DFT results

AcOBr (space group P4/nmm)
functional: r²SCAN
volume: 23.5 A^3/atom
measured: volume = 22.62 Å³/atom (diffraction)

Ni3Fe (space group P63/mmc)
functional: HSE
remark: doubtful: the run may have ended in a false, metastable or unconverged electronic or spin state
density of electronic states g(E) within roughly 0.2 eV on either side of the Fermi level: 0.298 states/eV per atom
spin polarization ratio near the Fermi energy: -31.53 %

OsSi (space group Pm-3m), Ru substituting for Os, 1 in 16
functional: r²SCAN
unit-cell parameter a: 2.935 Å
mean distance between the dopant and its 8 nearest neighbours: 2.537 Å
change in average atomic volume: -0.134 %

Hg4ZnSe2Te3 (space group Cm), neutral Hg vacancy (site 2 of 4), 30-atom cell
functional: r2SCAN+D4
theoretical electronic gap between occupied and empty levels: 0.000 eV